With HSEsol+SOC, we obtain for Y2ZnGe3 (space group P-6m2, No. 187) a calculated E_g of 0.00 eV.

With DFT (PBEsol), we obtain for tetragonal Bi2Pd a lowest zone-center optical phonon frequency (negative if imaginary) of 41.85 cm^-1.

With DFT (r2SCAN), we obtain for Y2ScAl6 (space group P6/mmm) an average volume per atom of 20.1 Å³/atom.

Calculations on MgCdSnS3 (space group P3m1) (+0.5% biaxial strain in the (11-20) plane) with r2SCAN-L yield a calculated E_g of 0.94 eV.

With DFT (r2SCAN), we obtain for MgO (space group Fm-3m, No. 225) (+2.25% uniaxial deformation along [111]) a lattice constant a of 4.219 Å, a crystallographic density D_x of 3.567 g/cm³, a mean distance to the closest neighbouring atom of 2.109 Å, a d_min(Mg–first shell) of 2.109 Å, a longest Mg–X distance (X = first-shell neighbor) of 2.109 Å and a mean ε_trans of -0.289 %. Measurements on unstrained MgO (Fm-3m) find a = 4.21 Å (powder, X-ray diffraction) and a density of 3.58 g/cm³ (Irtran 5).

With SG4, we obtain for Li2ZnBrCl3 (space group Cm) a K_0 of 15 GPa.

With rev-vdW-DF2, we obtain for Ca2AgAl7 (space group P-4m2) a calculated E_g of 0.00 eV.

Calculations on Mn3Ni (space group Pm-3m, No. 221) with rMS-RPBEl (remark: doubtful) yield a calculated E_g of 0.00 eV.

With hybrid DFT (HSE06), we obtain for PtNiCuAl3 (space group P3m1, No. 156) a lowest zone-center optical phonon frequency (negative if imaginary) of 91.21 cm^-1.

Calculations on BaPd2Pt2Ag (space group Imm2, No. 44) with DFT (PBEsol) yield an average volume per atom of 18.7 Å³/atom.

With DFT-LDA, we obtain for Ti2N (space group P-31m, No. 162) a N(E) within ~0.2 eV of E_F of 0.820 states/eV per atom.

With DFT (r2SCAN), we obtain for LiAuGe2 (space group P-6m2, No. 187) an average volume per atom of 33.2 Å³/atom.

Calculations on ScAl2Si (space group Cmcm, No. 63) with DFT (r2SCAN) yield a crystallographic density D_x of 3.116 g/cm³, a mean distance to the closest neighbouring atom of 2.607 Å, a lattice constant a of 3.756 Å, a unit-cell parameter b of 9.670 Å, a c-axis lattice parameter of 7.453 Å and a mean distance d_avg of the 13 nearest atoms from the Sc site of 3.014 Å.

Calculations on BaYAgS2Te (space group Cmcm, No. 63) with PET-MAD-S 1.6 (machine-learned potential) yield a largest normal-mode wavenumber at the simulation cell's Brillouin-zone center of 258.1 cm^-1.

With r2SCAN+D3(BJ), we obtain for Mg2Hg2SSe3 (space group P3m1) a m_e* of 0.10 m_e.

With hybrid DFT (HSE06), we obtain for CuTaN2 (space group I4_1/amd, No. 141) a calculated lowest direct bandgap of 1.882 eV.